Task: estimate the r²SCAN result for a (001) slab of Zn8Ti12N9 in P-1 (remark: on (001), next to Zn).
Answer: Ea(H2(g) dissociative adsorption, r2SCAN) 1.49 eV, dissociative chemisorption energy of H2 with fragments on neighbouring sites at the r²SCAN level 0.85 eV and ETS for H2 dissociation in r2SCAN 1.49 eV

Q: What does r²SCAN+rVV10 give for NaTaW2N4 in P63/mmc?
A: The cell volume per atom is 10.5 A^3/atom.

Task: estimate the HSE result for Cu2ZnSiSe2S2 in C2.
Answer: magnetic moment 0.00 μB/atom

Task: estimate the HSE result for Gd2ZrO5 in Cmcm.
Answer: theoretical bandgap 5.48 eV

Task: estimate the r²SCAN result for Ba2TeSe5 in Cmm2.
Answer: magnetic moment 0.00 μB/atom

Q: What does r²SCAN give for Co3Ni2 in P4132?
A: The highest magnetic moment on any atom is 2.03 μB, the μ_0M_s is 1.50 T, the unsigned degree of spin polarisation at EF is 75 % and the energetic preference for ferromagnetism over the lowest-lying alternative ordering is 164 meV per magnetic atom.
As measured, Ni0.4Co0.6 (alloy, fcc, Fm-3m) has a saturation magnetisation of 1.4 T.

Task: estimate the r²SCAN+U, at the ground state's structure result for CaYAlO4 in I4mm.
Answer: estimated depth of the Ce³⁺ 5d level below the conduction band edge 0.02 eV

Q: What does r²SCAN+U give for NiPtO3 in R-3?
A: The η_OER is 1.01 V, the reaction free energy of the OH* → O* step is 2.24 eV and the Gibbs free energy of OH adsorption is 1.57 eV.

Task: estimate the HSE result for GdY2Sc2ZrO12 in P1.
Answer: theoretical lowest direct bandgap 5.42 eV

Task: estimate the HSE result for WAs6O12 in R-3.
Answer: theoretical bandgap 3.46 eV

Task: estimate the r²SCAN+U result for Co8(IO3)(SO4)7F in Pm.
Answer: cell volume per atom 11.7 A^3/atom

Q: What does G0W0@r²SCAN give for CsLa2PS2 in P-3m1?
A: The theoretical G₀W₀ quasiparticle band gap is 1.91 eV.

Q: What does HSE give for FeO (ferrous oxide) in C2/c?
A: The theoretical bandgap is 2.06 eV.

Q: What does r²SCAN+U give for Cr2Ti2O7 in P21/c?
A: The theoretical lowest direct bandgap is 1.51 eV.

Q: What does r²SCAN give for Co2TiSi in Fm-3m (elements: metals)?
A: The lowest antisite pair formation energy is 2.72 eV.

Task: estimate the r²SCAN+rVV10 result for Nb8C4Cl7 in P3m1.
Answer: heat of formation -1.14 eV atom⁻¹

Task: estimate the r²SCAN result for CoNi2 in P63/mmc.
Answer: magnetic moment 1.13 μB/atom

Q: What does r²SCAN give for W5Os2Ir5 in P2/m?
A: The theoretical bandgap is 0.00 eV.

Q: What does r²SCAN+U give for Cr2TiO5 in Cmcm?
A: The compression modulus is 191 GPa.

Task: estimate the HSEsol result for Mg2SiO4 (magnesium orthosilicate) in Fd-3m.
Answer: cell volume per atom 9.2 A^3/atom
Experimentally, Mg2SiO4 (Fd-3m) has a volume of 9.36 Å³/atom (diffraction).

Task: estimate the r²SCAN result for NiCo4Te10 in C2/m.
Answer: compression modulus 64 GPa

Task: estimate the HSE result for Bi15CuTi15MoO56 in P1.
Answer: theoretical bandgap 1.66 eV

Q: What does DD-r²SCANH with spin-orbit coupling give for Ba3Mo2O6N2 in R-3m?
A: The difference between the lowest direct and fundamental band gaps (E_dir − Eg) in DD-r2SCANH is 0.17 eV.

Task: estimate the r²SCAN result for Co3Al5O12 in R3.
Answer: heat of formation -2.55 eV atom⁻¹